| Crystal | Symmetry | experiment | Method | Remark | Result |
|---|---|---|---|---|---|
| V2OsSi | F-43m | - | DFT (r2SCAN) | - | magnetization M 0.48 μ_B/atom |
| AgCdAl8 | R3m | - | linear response in r²SCAN | - | r2SCAN electron-phonon coupling strength 0.40 |
| CaPdCd | P-62m | - | phonons alone in PBEsol, at 300 K | - | 300 K mean free path of conduction electrons 17.0 nm |
| Y2Rh3Si | R-3m | - | DFT (r2SCAN) | - | atomic volume 17.2 Å³ per atom |
| HgPdPt3S5 | C2 | - | HSE06 with spin-orbit coupling | - | calculated VBM–CBM gap 1.60 eV |
| Zr3NbN4 | Pm-3m | - | DFT (r2SCAN) | - | atomic volume 11.7 Å³ per atom |
| Ac2MgTe7 | Cmmm | - | r²SCAN+rVV10 | - | atomic volume 33.0 Å³ per atom |
| Sn2SiF8 | C2 | - | rev-vdW-DF2 | - | magnetization M 0.00 μ_B/atom |
| ScAlF6 | P312 | - | DFT (r2SCAN) | - | atomic volume 11.5 Å³ per atom |
| YNi4B4 | P42/n | - | DFT (r2SCAN) | - | mass per unit volume 6.53 g/cm³; cohesive energy (E_coh) 5.72 eV/atom; N(E_F) 0.398 per eV per atom |
| Rb2NaScI6 | Fm-3m | - | r²SCAN+rVV10 | - | m*_DOS,e 8.98 m₀; electron effective mass in the lightest direction 2.41 m₀; effective electron mass m_n* in the direction of largest mass 2.41 m₀; energy of the next band above the CBM at the same k-point, relative to the CBM 0.36 eV; hole density-of-states effective mass 4.94 m₀; hole effective mass in the lightest direction 1.19 m₀ |
| InAlTe2 | I4/mcm | - | rev-vdW-DF2 | - | mass per unit volume 5.43 g/cm³; decomposition energy (negative if stable) -43 meV per atom |
| RbBaBiBr2 | P4/nmm | - | r²SCAN+rVV10 | - | atomic volume 36.4 Å³ per atom |
| Cs2K2HgS2 | P3m1 | - | r²SCAN+rVV10 | - | E_f -1.00 eV/atom |
| ScRu2 | Fd-3m | - | DFT (r2SCAN) | the magnetic order is undecided | magnetization M 0.10 μ_B/atom |
| 2H delafossite cuprous chromite | - | CuCrO2 (R-3m): ordered moment 2.8 μB (single crystal, for Cr, 5 K, neutron diffraction) | r²SCAN+U | - | maximum atomic magnetic moment μ_max 2.44 Bohr magnetons; magnetisation μ_0M 0.00 T; ferromagnetic stabilization energy relative to the lowest competing magnetic order -4 meV per magnetic atom |
| RbAuZn | P4/nmm | - | DFT (r2SCAN) | - | E_f -0.24 eV/atom |
| K2YSbSe4 | P2/m | - | r²SCAN+rVV10 | - | mass per unit volume 4.37 g/cm³; cohesive energy (E_coh) 3.90 eV/atom |
| CaPtN | P-6m2 | - | r²SCAN+rVV10, for the best-conducting or the mean polarisation | - | ħω at interband Im ε = 1 (best-conducting or mean polarization) 4.34 eV; lowest plasmon energy (best-conducting or mean polarization) 4.06 eV |
| Ga2Br3Cl | Cm | - | the Wannier-Mott model (on r²SCAN's masses and permittivity) | - | exciton binding energy E_b (Wannier–Mott model) 0.327 eV; exciton radius in the hydrogenic Wannier-Mott model 6.1 Å |
| Na2PdF4 | P21/c | - | r²SCAN, of the electrons alone, at long wavelengths | - | birefringence 0.062; optical index n 1.533 |
| KSrSF | P4/mmm | - | hybrid DFT (HSE06) | - | calculated VBM–CBM gap 4.01 eV |
| TlSbP2Se6 | Pc | - | at 0 K, r²SCAN+rVV10 | - | largest clamped electro-optic coefficient 8.84 pm/V; clamped n³r along the optimal direction 239.4 pm/V; maximum clamped EO figure of merit n³r/ε_r (ε_r in the field direction) 10.04 pm/V |
| LiGa(CN)4 | P-43m | - | the Bethe-Salpeter equation (on r²SCAN's bands) | - | BSE-calculated electron–hole binding energy of the lowest-lying spin-singlet exciton 4.370 eV; first bright exciton energy above S_1 577 meV; first bright exciton's total oscillator strength 0.20 per nm³; oscillator strength of the first bright exciton along its strongest polarization direction 0.2 per nm³; exciton energy difference E(S_1) − E(T_1) 1412.9 meV |